First-principles data

At the DFT (LDA) level, K3Ag3SbAs [R3m] (at 6 GPa) shows a median optical excitation energy of 2.512 eV.

According to DFT-r2SCAN, In6AlAs7 [R3m] has an enthalpy of formation of -0.41 eV atom⁻¹.

At the DFT-r2SCAN level, Nb4W2Mo3 [P-3m1] shows a volume per atom of 16.7 Å³ per atom.

At the SG4 level, UWN4 [P4/mmm] (+1% (001) biaxial strain) shows a computed E_gap of 0.00 eV.

At the DFT (LDA) level, CoPt7 [Fm-3m] ((001) in-plane biaxial strain of +2%, no out-of-plane cell relaxation) shows a ⟨σ_∥⟩ (tension positive) of 11.39 GPa.

At the DFT (LDA) level, UIr3B2 [P6/mmm] shows a N(E) within ~0.2 eV of E_F of 1.340 states/eV per atom, a spin polarization P close to the Fermi level of 66.92 % and a largest on-site spin moment of 1.702 μ_B.

According to OFR2, CClN [P4/nmm] has a m_e* of 0.79 m_0.

At the r²SCAN+D3(BJ) level, C10H4Br2N4S4 [P21/c] shows a lowest ω_opt(Γ) (< 0 if imaginary) of 30.03 cm^-1.

According to HSE12, PtNi3Si2 [P-6m2] (at 4.5 GPa) has a computed E_gap of 0.00 eV.

According to N12-SX, ordered In0.8Al0.2P [I-4m2] has a computed E_g (direct) of 2.011 eV. In the lab, In0.8Al0.2P (P63mc) shows a band gap of 1.8 eV (nanostructure, 300 K, broad cathodoluminescence peak assigned to the shell).

At the DFT-PBEsol level, bixbyite In2O3 ((111) in-plane biaxial strain of +1.5%, no out-of-plane cell relaxation) shows an E_strained − E_unstrained of 6.043 meV atom⁻¹ and a ⟨σ_∥⟩ (tension positive) of 5.033 GPa.

At the DFT-r2SCAN level, D1a WNi4 (+1.2% axial strain in the [110] direction) shows a length of lattice vector c of 3.494 Å, a density of 12.17 g/cm3, a mean nearest-neighbor separation of 2.500 Å, a shortest bond length from Ni to its first coordination sphere of 2.498 Å, a maximum first-shell bond length around nickel of 2.575 Å and a ⟨ε_⊥⟩ of -0.407 %. Experiment gives unstrained WNi4 (tetragonal b.c., ordered, I4/m) a = 5.73, c = 3.553 Å (X-ray diffraction).

At the GFN1-xTB (tight binding) level, alpha-Si3N4 (shear strain of +5.4% between the [0001] and [11-20] directions) shows a computed E_gap of 4.64 eV. As measured, unstrained Si3N4 (P31c) has an optical gap of 5.6 eV (powder, diffuse reflectance edge).

According to DFT-r2SCAN, RbHg2GaTe4 [I222] has a shear sound speed (polycrystalline) of 1.179 km/s and a Debye temperature from elastic constants of 116.2 K.

According to DFT-HSE06, Pb3SnS4 [C2/c] (-1.5% axial strain in the [001] direction) has a computed E_g (direct) of 0.358 eV, an E_strained − E_unstrained of 1.255 meV atom⁻¹ and a uniaxial stress (+ tensile, − compressive) of -1.019 GPa.

At the MACE-MPA-0 (machine-learned potential) level, Y3Ni2Cu3 [P-62m] shows a lowest ω_opt(Γ) (< 0 if imaginary) of 73.53 cm^-1.

According to DFT-r2SCAN, Na2CdSiSe4 [I-42m] has a hole conductivity effective mass (directional harmonic mean) of 1.119 m_0.

At the DFT-r2SCAN level, LaRuGa3 [I4mm] shows a N(E) within ~0.2 eV of E_F of 0.554 states/eV per atom.

According to DFT-PBEsol, Ti3MoCN [Amm2] has an enthalpy of formation of -0.97 eV atom⁻¹.

According to DFT-r2SCAN, Mn4Se2STe [I-42m] (remark: not the ground state) has a volume per atom of 26.5 Å³ per atom.

At the DFT-r2SCAN level, FeZn6 [Fm-3m] (antiferromagnetic order between adjacent (111) planes) shows a density of 7.312 g/cm3 and a mean nearest-neighbor separation of 2.616 Å.

At the MACE-MPA-0 (machine-learned potential) level, Ba2CoAuN2 [Pmmm] shows a Debye temperature from elastic constants of 218.1 K.

At the DFT-PBEsol level, ZnPbHg6S8 [Pm] shows an enthalpy of formation of -0.25 eV atom⁻¹.

According to MEAM (force field), TiNiAl6 [C2] has a volume per atom of 15.2 Å³ per atom.

According to DFT-PBEsol, Ca2Sn4BiSb3 [Pm] (at 8 GPa) (remark: doubtful) has a N(E) within ~0.2 eV of E_F of 0.364 states/eV per atom.

According to DFT-r2SCAN, ordered PbSe0.8Te0.2 [Immm] has a volume per atom of 30.6 Å³ per atom.

At the DFT-r2SCAN level, Zn10SeSTe8 [C222] shows a m_e* of 0.13 m_0.

At the SevenNet-0 (machine-learned potential) level, VW2Pd12 [I4/m] shows an enthalpy of formation of -0.13 eV atom⁻¹.

According to B1WC, Ag3VTe4 [P-43m] has a computed E_g (direct) of 1.585 eV.

According to SOGGA, MgNa2SnS4 [P-42m] has a lowest ω_opt(Γ) (< 0 if imaginary) of 70.99 cm^-1.

At the SevenNet-l3i5 (machine-learned potential) level, KAgO2 [Cmcm] shows a relative energy E_rel (reference: Pmmm structure) of -26.39 meV atom⁻¹.

According to DFT-PBEsol, Na3ClBr2 [P-3m1] has an ε_s of 6.5.